Computed values

When SrRu2Te5 (space group Pmn21) is calculated with r2SCAN, the density is 7.20 g/cm³, the energy above the lowest-energy combination of other phases is 70 meV per atom and the crystal binding energy relative to isolated atoms is 3.96 eV atom⁻¹. We ran HSE06 on PtZr$_2$O$_6$ (space group P4$_2$/mnm, tetragonal) and found that its calculated smallest direct gap is 3.13 eV, its density is 7.22 g/cm³ and its energy above the lowest-energy combination of other phases is 77 meV per atom. When CsGeI3 (space group R3m) is calculated with r2SCAN, the density is 4.37 g/cm³, the energy above the lowest-energy combination of other phases is -19 meV per atom and the crystal binding energy relative to isolated atoms is 2.60 eV atom⁻¹. We ran r2SCAN on Cu7O3 (space group Cmce) and found that its average volume per atom is 12.4 Å^3/atom. When Rh$_5$Sn$_3$ (space group Pbam, orthorhombic) is calculated with r2SCAN+DMFT at 600 K with a fixed double counting, paramagnetic, the DMFT bandgap E$_g$ in the PM phase is 0.0 eV, the mass enhancement m*/m from DFT+DMFT is 1.20, the DMFT Sommerfeld coefficient C$_{el}$/T per formula unit is 16.0 mJ/(mol K²), the maximum instantaneous local moment along a single axis (DMFT) is 1.18 Bohr magnetons and the largest screened local moment along one axis from paramagnetic DMFT is 0.10 Bohr magnetons. We ran r2SCAN on the NaFeO$_2$(201) surface (space group P2$_1$3, cubic) (remark: perhaps lowered by a distortion) and found that its surface energy σ is 0.91 J m⁻². We ran r2SCAN on Zn$_3$InSi (space group Pm, monoclinic) and found that its calculated electronic band gap is 0.00 eV. We ran HSE06 fit to orders on CrSeI (space group Pmmn, orthorhombic) (transition: Curie) and found that its Curie temperature T$_C$ in the mean-field approximation (energy-mapping method, HSE06) is 311 K, its Curie–Weiss temperature Θ$_{CW}$ from a spin-model fit to HSE06 energies of magnetic orders is 311 K, its magnon band width W$_{mag}$ (HSE06 fit to spin configurations) is 75 meV and its spin stiffness D (HSE06, fit to magnetic orderings) is 62 meV Å². We ran r2SCAN on TmPtScO5 (space group Cm) and found that its average volume per atom is 12.0 Å^3/atom. When ZrRuF$_8$ (space group C2/m, monoclinic) is calculated with r2SCAN+rVV10, the maximum on-site magnetic moment is 1.06 Bohr magnetons, the magnetic polarization J is 0.00 T and the magnetic energy difference ΔE = E$_{other}$ − E$_{FM}$ (lowest-energy other order) is -1 meV per magnetic atom. As measured, SrSe (Fm-3m) has a formation enthalpy of -385.8 kJ/mol, or -1.999 eV/atom (298 K). When rock-salt SrSe (space group Fm-3m) (no spin) is calculated with r2SCAN, the heat of formation is -2.38 eV atom⁻¹. When Ni2AuF6 (space group P21/c) is calculated with r2SCAN+U, the density is 6.33 g/cm³ and the energy above the lowest-energy combination of other phases is 106 meV per atom. When PtGaTaTe5 (space group P21/m) is calculated with r2SCAN+rVV10, the total magnetic moment per atom is 0.00 μ_B/atom. When FeRuSi (space group P$\bar{6}$2m, hexagonal) is calculated with r2SCAN, the total magnetic moment per atom is 1.16 μ_B/atom. Experimentally, In2Se3 (R-3m) has a volume of 27.85 Å³/atom (diffraction). We ran r2SCAN+rVV10 on In$_2$Se$_3$ (space group Cc, monoclinic) and found that its average volume per atom is 29.1 Å^3/atom. When Al2O3 (space group C2/m) is calculated with r2SCAN, the total magnetic moment per atom is 0.00 μ_B/atom. When BaGdO (space group P4/nmm) is calculated with r2SCAN, the maximum on-site magnetic moment is 6.92 Bohr magnetons, the magnetic polarization J is 0.00 T, the modulus of the electron spin polarization P(E$_F$) is 0.00 % and the magnetic energy difference ΔE = E$_{other}$ − E$_{FM}$ (lowest-energy other order) is -16 meV per magnetic atom. When YTaF$_8$ (space group I2$_1$2$_1$2$_1$, orthorhombic) is calculated with r2SCAN+rVV10, the total magnetic moment per atom is 0.00 μ_B/atom. We ran r2SCAN on VNi$_6$Al (space group P4/mmm, tetragonal) and found that its density is 8.21 g/cm³, its energy above the lowest-energy combination of other phases is -10 meV per atom, its crystal binding energy relative to isolated atoms is 4.87 eV atom⁻¹ and its electronic density of states at the Fermi level N(E$_F$) is 0.15 per eV per atom. We ran HSE06 on K$_3$LiGe$_4$ (space group Pnma, orthorhombic) and found that its calculated electronic band gap is 1.59 eV. When GaHf$_3$N$_5$ (space group C2/m, monoclinic) is calculated with r2SCAN, the calculated electronic band gap is 0.96 eV. In experiments on YCuO2 (phase not stated), the optical gap is 3.5 eV. We ran HSE06 on YCuO$_2$ (space group P4/mmm, tetragonal) and found that its calculated electronic band gap is 0.00 eV. When Tl$_2$OsCOBr$_2$F$_3$ (space group P2$_1$/c, monoclinic) is calculated with r2SCAN+rVV10, the density is 6.51 g/cm³, the energy above the lowest-energy combination of other phases is 28 meV per atom and the crystal binding energy relative to isolated atoms is 4.28 eV atom⁻¹. When CuFeRh2O5 (space group R3m) is calculated with r2SCAN+U, the average volume per atom is 11.3 Å^3/atom. We ran r2SCAN+rVV10 on BiIrO$_3$ (space group C2/c, monoclinic) and found that its density is 10.92 g/cm³, its energy above the lowest-energy combination of other phases is 119 meV per atom, its crystal binding energy relative to isolated atoms is 4.75 eV atom⁻¹ and its electronic density of states at the Fermi level N(E$_F$) is 0.31 per eV per atom. We ran r2SCAN on CaFe$_4$As$_{12}$ skutterudite and found that its density is 6.73 g/cm³, its energy above the lowest-energy combination of other phases is 7 meV per atom and its electronic density of states at the Fermi level N(E$_F$) is 0.18 per eV per atom. We ran r2SCAN on the Ta$_2$ReSi(111) surface (space group P4$_2$/nbc, tetragonal) and found that its surface energy σ is 2.73 J m⁻². When Eu2Y2Se5 (space group C2/m) is calculated with r2SCAN, the density is 5.59 g/cm³, the energy above the lowest-energy combination of other phases is 36 meV per atom, the crystal binding energy relative to isolated atoms is 5.04 eV atom⁻¹ and the electronic density of states at the Fermi level N(E$_F$) is 0.18 per eV per atom. We ran r2SCAN on RaBa$_4$SrIn$_4$NOF$_{25}$ (space group Pm, monoclinic) and found that its total magnetic moment per atom is 0.00 μ_B/atom. We ran r2SCAN+rVV10 on ScRuTe3 (space group P21/m) (no spin) and found that its density is 6.72 g/cm³, its crystal binding energy relative to isolated atoms is 4.44 eV atom⁻¹ and its electronic density of states at the Fermi level N(E$_F$) is 0.491 per eV per atom. We ran r2SCAN+rVV10 on LiZrNTe (space group P3m1, trigonal) and found that its average volume per atom is 18.3 Å^3/atom. We ran r2SCAN on LaMgCu$_4$ (space group F$\bar{4}$3m, cubic) and found that its density is 7.02 g/cm³, its energy above the lowest-energy combination of other phases is 23 meV per atom, its crystal binding energy relative to isolated atoms is 3.69 eV atom⁻¹ and its electronic density of states at the Fermi level N(E$_F$) is 0.49 per eV per atom.